Calculated properties

| compound | space group | theory | volume [Å³ per atom] | lab value |
|---|---|---|---|---|
| Li4TeO5 | I4/m | DFT (r2SCAN) | 9.2 | Li4TeO5 (P-1): volume = 9.12 Å³/atom (diffraction) |